Calculated properties

rSCAN predicts that Pb2Hf2ZrO8 [C2/m] (at a pressure of 20 GPa) has a volume of 14 Å³ per atom.
SevenNet-l3i5 (machine-learned potential) gives La4BiSbSe2 [P2/m] a volume of 32 Å³ per atom.
rev-vdW-DF2 gives Pb5Sn3 [P4/mmm] a volume of 32 Å³ per atom.
DFT (PBEsol) gives tetragonal triuranium silicide ((100) in-plane biaxial strain of +3.6%) a volume of 19 Å³ per atom. In experiments on unstrained U3Si (I4/mcm), the volume is 19.77 Å³/atom (diffraction).
vdW-DF2 predicts that Zr6CN5 [C2/m] (uniaxial strain ∥ [010]: -1%) has a volume of 13 Å³ per atom.
vdW-DF2 predicts that CdHg2Zn2S5 [R3m] has a volume of 26 Å³ per atom.
HISS gives SrCd6Zn4 [P-6m2] a volume of 21 Å³ per atom.
PET-MAD-S 1.6 (machine-learned potential) predicts that K2CuAuI6 [I4/mmm] has a volume of 39 Å³ per atom.
MACE-MPA-0 (machine-learned potential) gives Pt4Cu3AgAs8 [P-3m1] a volume of 18 Å³ per atom.
PET-OMAD-S (machine-learned potential) predicts that Ge3Si2C [P3m1] ((10-10) in-plane biaxial strain of -1%) has a volume of 18 Å³ per atom.
SevenNet-l3i5 (machine-learned potential) predicts that Mg4Co2NiZn [R-3m] has a volume of 15 Å³ per atom.
r2SCAN meta-GGA gives In5N3As2 [C2] a volume of 20 Å³ per atom.